First-principles data

With PBE, we obtain for In<sub>3</sub>AsSb<sub>2</sub> (Imm2) a formation energy of -0.2 eV atom⁻¹.

With rSCAN, we obtain for HfZrTiS6 (R3) (remark: doubtful: it includes the strain energy of another functional's geometry) a formation energy of -1.7 eV atom⁻¹.

With SevenNet-0 (machine-learned potential), we obtain for YSc<sub>2</sub>N<sub>3</sub> (P-3m1) a formation energy of -1.8 eV atom⁻¹.

Calculations on Cu<sub>2</sub>Se (Cmcm) with PBE yield a formation energy of 0.0 eV atom⁻¹. When Cu2Se (α) is measured, the formation enthalpy is -59.3 kJ/mol, or -0.205 eV/atom (298.15 K, direct synthesis calorimetry).

Calculations on W<sub>2</sub>Ta<sub>2</sub>SSe<sub>7</sub> (P3m1) with r2SCAN+D3(BJ)-ATM (remark: doubtful: it includes the strain energy of another functional's geometry) yield a formation energy of -0.8 eV atom⁻¹.

Calculations on PbCdCl4 (P4/mmm) with LDA yield a formation energy of -1.2 eV atom⁻¹.

Calculations on CoSi<sub>2</sub> (I4/mmm) with PBEsol yield a formation energy of -0.2 eV atom⁻¹. Measurements on CoSi2 (Fm-3m) find a formation enthalpy of -24.6 kcal/mol (298 K).

With PBEsol, we obtain for InRhLi<sub>2</sub>O<sub>4</sub> (P-3m1) a formation energy of -1.4 eV atom⁻¹.

Calculations on Ti<sub>3</sub>SSe<sub>5</sub> (P3m1) with rev-vdW-DF2 yield a formation energy of -1.2 eV atom⁻¹.

With LDA, we obtain for HfO2 (P42/nmc) a formation energy of -3.9 eV atom⁻¹. Experimentally, HfO2 (phase not stated) has a formation enthalpy of -273.6 kcal/mol (298.15 K, combustion calorimetry).

With r2SCAN+rVV10, we obtain for Tl2ClI (Amm2) a formation energy of -1.0 eV atom⁻¹.

Calculations on tetragonal RbH<sub>2</sub>PO<sub>4</sub> with MACE-MPA-0 (machine-learned potential) yield a formation energy of -2.0 eV atom⁻¹. In the lab, it shows a formation enthalpy of -1562.9 kJ/mol (298 K).

Calculations on B<sub>2</sub>AsN (P-4m2) with r2SCAN yield a formation energy of 0.0 eV atom⁻¹.

Calculations on Sn<sub>9</sub>Au<sub>7</sub>Eu<sub>4</sub> (P-4m2) with PBE+U yield a formation energy of -0.5 eV atom⁻¹.

Calculations on TaSiGe2 (P-4m2) with LDA yield a formation energy of 0.7 eV atom⁻¹.

With PBE, we obtain for SnTiBa<sub>2</sub>O<sub>6</sub> (Amm2) a formation energy of -2.6 eV atom⁻¹.

Calculations on Pb2SSe (Pmm2) with r2SCAN (remark: doubtful: it includes the strain energy of another functional's geometry) yield a formation energy of -0.7 eV atom⁻¹.

Calculations on L12 YPt3 (Pm-3m) with r2SCAN+rVV10 yield a formation energy of -1.1 eV atom⁻¹. In experiments on it, the formation enthalpy is -347.6 kJ/mol (direct synthesis calorimetry).

With PET-MAD-S 1.6 (machine-learned potential), we obtain for Nb<sub>4</sub>CP<sub>3</sub> (P3m1) a formation energy of -0.8 eV atom⁻¹.

Calculations on Co4B3 (C2/c) with PW91 (remark: doubtful: it includes the strain energy of another functional's geometry) yield a formation energy of -0.3 eV atom⁻¹.

With PBEsol, we obtain for Al<sub>4</sub>SbAs<sub>3</sub> (Pmm2) a formation energy of -0.3 eV atom⁻¹.

Calculations on MgB2I8 (P-3m1) with PET-OMat-S+D3(BJ) (machine-learned potential) yield a formation energy of -0.4 eV atom⁻¹.

Calculations on ScLaGe (I4/mmm) with PBEsol yield a formation energy of -0.7 eV atom⁻¹.

Calculations on fluorite-type Al<sub>2</sub>Pt with LDA (remark: doubtful: it includes the strain energy of another functional's geometry) yield a formation energy of -0.9 eV atom⁻¹. Experimentally, it has a formation enthalpy of -252 kJ/mol, or -0.8706 eV/atom (quoted from the de Boer and Pretorius compilations).